r2SCAN predicts that Hf2NiN2 (I4/mmm, no. 139) has a volume of 11.7 Å³ per atom. r2SCAN+rVV10 predicts that SnTb4Se3 (I4/mmm, no. 139) has a volume of 25.4 Å³ per atom. HSE06 gives Mo15Y16O48Te (P-1, no. 2) a volume of 12.2 Å³ per atom. r2SCAN gives beta-BiF3 a volume of 13.9 Å³ per atom. When BiF3 (Fm-3m) is measured, the volume is 12.10 Å³/atom (295 K, diffraction). r2SCAN+rVV10 predicts that Bi8PbGe7Se20 (P3m1, no. 156) has a volume of 26.4 Å³ per atom. r2SCAN+rVV10 gives In2Te5(I) (Cc, no. 9) a volume of 35.1 Å³ per atom. When In2Te5 (C2/c) is measured, the volume is 35.19 Å³/atom (diffraction). r2SCAN+U gives Al7Cu4BiO16 (P2/m, no. 10) a volume of 10.0 Å³ per atom. rev-vdW-DF2 gives NS2AsF6 (C2/m, no. 12) a volume of 16.0 Å³ per atom. r2SCAN gives ZrGe (Pnma) a volume of 18.8 Å³ per atom. r2SCAN+rVV10 gives ScBr3 (R-3, no. 148) a volume of 30.0 Å³ per atom. r2SCAN predicts that Al3Ag2Pr (P6/mmm, no. 191) has a volume of 19.4 Å³ per atom. r2SCAN predicts that SnSc2Te4 (C2/m, no. 12) has a volume of 32.5 Å³ per atom.